Simulation summary

With RPBE, we obtain for rhombohedral BiCuSbCl [R3m] (under 1 GPa) a volume of 33.1 Å^3/atom.

Calculations on dhcp Al [P63/mmc] with DFT-PBEsol yield a volume of 16.2 Å^3/atom. In the lab, Al (Fm-3m) shows a volume of 16.41 Å³/atom (diffraction).

Calculations on BaZrO3 [I4/mcm] (-1.5% uniaxial strain along [001]) with DFT-PBEsol yield a volume of 14.5 Å^3/atom. As measured, unstrained BaZrO3 (Pm-3m) has a volume of 14.73 Å³/atom (diffraction).

With PET-OMat-S (machine-learned potential), we obtain for rhombohedral NiCo2Cu [R-3m] a volume of 11.1 Å^3/atom.

Calculations on tetragonal Pt2PdCoGe2Si2 [I4mm] (ε_biax = +1% in the (001) plane) with PET-OMAD-S (machine-learned potential) yield a volume of 14.3 Å^3/atom.

With DFT-PBEsol, we obtain for rhombohedral Zn3Mg5Se8 [R3m] a volume of 19.5 Å^3/atom.

Calculations on orthorhombic Ti2ZrHfO8 [C222] ([001] axis strained uniaxially by +1.2%) with DFT-PBEsol yield a volume of 12.7 Å^3/atom.

Calculations on rhombohedral BiTlS2 [R-3m] (under 0.5 GPa) with PET-OMAD-S (machine-learned potential) yield a volume of 25.8 Å^3/atom. Measurements on BiTlS2 (R-3m) at ambient pressure find a volume of 26.59 Å³/atom (295 K, diffraction).